Calculated properties

At the DFT (r2SCAN) level, Fe<sub>2</sub>O<sub>4</sub>Y [#166] shows a heat of formation of -2.36 eV per atom.

According to r2SCAN+U, double perovskite CoO<sub>6</sub>Sr<sub>2</sub>Te has a heat of formation of -2.24 eV per atom.

According to r2SCAN+rVV10, 2H-Se<sub>2</sub>Ta has a heat of formation of -0.94 eV per atom.

At the r2SCAN+rVV10 level, BaSrZn<sub>2</sub> [#160] shows a heat of formation of -0.19 eV per atom.

According to DFT (r2SCAN), a random alloy of Mn0.5Sc0.5CoSi [Pnma] has a heat of formation of -0.58 eV per atom.

According to DFT (r2SCAN), a random alloy of Al0.75Mo0.25P [F-43m] has a heat of formation of -0.44 eV per atom.

According to DFT (r2SCAN), a disordered solid solution of Nb<sub>x</sub>Tb<sub>1−x</sub>B<sub>2</sub> (x = 0.75) [#191] has a heat of formation of -0.73 eV per atom.

According to DFT (r2SCAN), Cu<sub>3</sub>Se<sub>2</sub> [#113] has a heat of formation of -0.19 eV per atom. As measured, it has a formation enthalpy of -98.9 kJ/mol (powder, 298.15 K, calorimetry).

According to DFT (r2SCAN), C<sub>4</sub>NTi<sub>5</sub> [#166] has a heat of formation of -1.19 eV per atom.

According to DFT (r2SCAN), a disordered solid solution of Hf<sub>x</sub>Mo<sub>1−x</sub>O<sub>2</sub> (x = 0.75) [#14] has a heat of formation of -3.32 eV per atom.

At the DFT (r2SCAN) level, a disordered solid solution of Co<sub>x</sub>Rh<sub>1−x</sub>Al (x = 0.233) [#221] shows a heat of formation of -1.01 eV per atom.

At the DFT (r2SCAN) level, O<sub>6</sub>Sr<sub>3</sub>W [#12] shows a heat of formation of -2.97 eV per atom.